Compound & Space group & Case & measured & Theory & Remark & Result \\
\hline
MnPd6In & P4/mmm & substitutional thallium on the indium site, 1/4 substitution & - & rMS-RPBEl & - & DOS near EF (about ±0.4 eV) 0.794 states/eV per atom; DOS spin polarization near EF -1.38 %; total magnetization of the cell 18.41 μ_B; largest single-site spin moment (m_max) 4.047 μ_B \\
InAl9Sb10 & P1 & Sn substituting for Al (site 9 of 9), 1 in 18 & - & HSE06 hybrid DFT & - & ΔE_sub 1.42 eV \\
rutile VO2 & P42/mnm & - & volume 9.77 Å³/atom (diffraction) & MACE-MPA-0 (machine-learned potential) & - & mean atomic volume 10.3 Å^3/atom \\
InGa3Al2As6 & C2 & (100) face, d_slab = 18.2 Å & - & HSE06 hybrid DFT & - & theoretical electronic band gap 1.54 eV \\
ordered Mg0.25Cd0.75Se0.75Te0.25 & P3m1 & - & - & HSE06 hybrid DFT & - & theoretical lowest direct band-gap energy E_dir 1.168 eV; direction-averaged hole mass mh (harmonic mean) 0.345 mₑ \\
Ba3Au2In7 & C2/m & neutral barium vacancy (20-fold site), 36-atom cell, chemical potentials of the pure elements & - & r2SCAN meta-GGA & doubtful: it includes the strain energy of another functional's geometry & E_f 3.25 eV \\
ordered MgS0.8Se0.2 & I4/mmm & - & - & HSE06 hybrid DFT & - & theoretical lowest direct band-gap energy E_dir 3.671 eV; direction-averaged hole mass mh (harmonic mean) 0.471 mₑ \\
CsK2At3 & P-3m1 & (10-10) face, d_slab = 13.5 Å & - & HSE06 hybrid DFT & - & theoretical electronic band gap 2.98 eV \\
ThPt2 & I4/mmm & (100) face, d_slab = 4.1 Å & - & DFT (PBEsol) & - & surface formation energy 1.67 J m⁻² \\
ordered In0.5Al0.5N & Pna21 & - & In0.5Al0.5N (alloy, wurtzite, P63mc): optical gap 2.56 eV (film, sputtered on sapphire, degenerate n-type 10^20-10^21 cm-3, Burstein-Moss shifted) & MVS & - & theoretical electronic band gap 2.43 eV \\
MgCd2SSe2 & Imm2 & (100) face, d_slab = 12.6 Å & - & HSE06 hybrid DFT & - & electron affinity 3.88 eV \\
UIrSi3 & I4mm & (100) face, d_slab = 8.2 Å & - & MS-PBEl & doubtful: it includes the strain energy of another functional's geometry & surface formation energy 1.42 J m⁻² \\
Ca2Bi2Se5 & P-3m1 & substitutional strontium on the calcium site, 1/8 substitution & - & rVV10 & - & ΔE_sub 0.01 eV \\
FeCoSb4 & P2/m & (110) face, d_slab = 11.2 Å & - & DFT-LDA & - & total magnetic moment per atom 0.04 μB per atom \\
Mg3CdZn4O8 & C2 & Ni substituting for Zn (site 1 of 3), 1 in 8 & - & HSE06 hybrid DFT & - & theoretical largest Eg near the Fermi energy 2.589 eV; theoretical energy separation between the highest filled and lowest empty states 2.589 eV; total magnetization of the cell 2 μ_B; largest single-site spin moment (m_max) 1.739 μ_B \\
CoPdCuSn & P3m1 & (11-20) face, d_slab = 5.8 Å & - & HSE06 hybrid DFT & doubtful: it includes the strain energy of another functional's geometry & surface formation energy -0.68 J m⁻² \\
Ba3ScFe2O9 & P-3m1 & neutral barium vacancy (site 2 of 2), 30-site supercell & - & r2SCAN+rVV10 & - & DOS near EF (about ±0.4 eV) 0.205 states/eV per atom; DOS spin polarization near EF -16.08 %; total magnetization of the cell 12.07 μ_B; largest single-site spin moment (m_max) 2.481 μ_B \\
NaBa4CuC2O10 & I-42m & neutral native barium interstitial, 36-site supercell & - & HSE06 hybrid DFT & - & theoretical largest Eg near the Fermi energy 2.185 eV; theoretical energy separation between the highest filled and lowest empty states 2.185 eV \\
Sr2NiO3Cl & P4/nmm & (100) face, d_slab = 3.8 Å & - & r2SCAN+rVV10 & doubtful: it includes the strain energy of another functional's geometry & surface formation energy 0.96 J m⁻² \\
SiTe & R-3m & - & SiTe (amorphous): optical gap 1.24 eV (mobility edge to mobility edge transition, pump-probe reflectivity) & rVV10 & - & theoretical electronic band gap 0.00 eV \\
C49 titanium disilicide & - & - & TiSi2 (Fddd): formation enthalpy -42.9 kcal/mol (298 K) & HSE06 hybrid DFT & doubtful: it includes the strain energy of another functional's geometry & heat of formation -0.59 eV atom⁻¹ \\
MgZnSe2 & Cm & - & - & DFT (PBEsol) & - & average ε∞ 5.909; directionally averaged long-wavelength refractive index 2.431 \\
Ti2RhC & R-3m & (11-20) face, d_slab = 5.9 Å & - & DFT (PBEsol) & - & surface formation energy 2.58 J m⁻² \\
Ti4HfGe3 & I4/mcm & - & - & r2SCAN meta-GGA & - & DOS near EF (about ±0.4 eV) 0.765 states/eV per atom \\